Bi2Ge3O9 (P63/m): theory against experiment

### Volume
| source | value | notes |
|---|---|---|
| PET-OMat-S+D3(BJ) (machine-learned potential) | 15.08 Å³/atom | calculated |
| vdW-DF2 | 16.41 Å³/atom | calculated |
| BEEF-vdW | 16.16 Å³/atom | calculated |
| PBE | 15.89 Å³/atom | calculated |
| PBEsol | 14.85 Å³/atom | calculated |
| LDA | 14.23 Å³/atom | calculated |
| r²SCAN+D4 | 14.78 Å³/atom | calculated |
| HSE06 | 15.41 Å³/atom | calculated |
| r²SCAN+rVV10 | 14.66 Å³/atom | calculated |
| PBE0 | 15.36 Å³/atom | calculated |
| rVV10 | 15.43 Å³/atom | calculated |
| r²SCAN0 | 14.85 Å³/atom | calculated |
| BLYP | 16.71 Å³/atom | calculated |
| r2SCAN | 15.02 Å³/atom | calculated |
| expt. | 14.86 Å³/atom | diffraction |